DFT results

Ge2Si (space group C2/m), at 8 GPa | GFN1-xTB (tight binding) (remark: without LO-TO splitting) | highest zone-center phonon: 456 cm-1
trigonal tellurium, -0.75% uniaxial strain along [11-20] | MACE-MPA-0+D3(BJ) (machine-learned potential) (remark: doubtful: it relaxed to a cell whose proportions differ from the given one's by over 8%; without LO-TO splitting) | highest zone-center phonon: 97 cm-1 [observed: unstrained Te (trigonal, P3121): highest zone-centre phonon = 140 cm⁻¹ (300 K, Raman scattering)]
Sc2CF2 (space group P-3m1) | SevenNet-l3i5 (machine-learned potential) (remark: without LO-TO splitting) | highest zone-center phonon: 504 cm-1
GaInN2 (space group P3m1), at 6 GPa | PET-MAD-S 1.6 (machine-learned potential) (remark: without LO-TO splitting) | highest zone-center phonon: 691 cm-1
Hg3S2Te (space group P3m1) | r²SCAN (remark: without LO-TO splitting) | highest zone-center phonon: 267 cm-1
Ti3SrPb2O9 (space group Amm2) | SevenNet-0 (machine-learned potential) (remark: without LO-TO splitting) | highest zone-center phonon: 766 cm-1
IrCu5MoW (space group Amm2) | PET-OMat-S (machine-learned potential) (remark: without LO-TO splitting) | highest zone-center phonon: 231 cm-1
Ni2GeSi (space group Cm) | PET-OMat-S (machine-learned potential) (remark: without LO-TO splitting) | highest zone-center phonon: 374 cm-1
RuAsN (space group Pmn21) | PET-OMat-S (machine-learned potential) (remark: without LO-TO splitting) | highest zone-center phonon: 597 cm-1
TaSiCSn (space group Pmn21) | MACE-MPA-0 (machine-learned potential) (remark: doubtful: it relaxed to a cell whose proportions differ from the given one's by over 8%; without LO-TO splitting) | highest zone-center phonon: 708 cm-1
Cr2Ti4CN (space group P-3m1) | PET-OMat-S (machine-learned potential) (remark: without LO-TO splitting) | highest zone-center phonon: 596 cm-1
magnesium germanium nitride (MgGeN2) (space group R3m), +2% biaxial strain in the (0001) plane, other dimensions held | LDA (remark: doubtful; without LO-TO splitting) | highest zone-center phonon: 812 cm-1
niobium phosphide (NbP) (space group P-6m2), on the lattice of MoP | PET-OMat-S (machine-learned potential) (remark: without LO-TO splitting) | highest zone-center phonon: 431 cm-1 [observed: unstrained NbP (non-centrosymmetric body-centred tetragonal (NbAs type), I41md): highest zone-centre phonon = 389.2 cm⁻¹ (single crystal, 300 K, polarized micro-Raman)]
Mo2WC3 (space group P-6m2), at 9 GPa | PET-OMAD-S (machine-learned potential) (remark: without LO-TO splitting) | highest zone-center phonon: 754 cm-1
AlSc3N4 (space group Cmmm), -1% uniaxial strain along [001] | PBEsol (remark: without LO-TO splitting) | highest zone-center phonon: 697 cm-1
WTi (space group P21/m) | PBEsol (remark: without LO-TO splitting) | highest zone-center phonon: 264 cm-1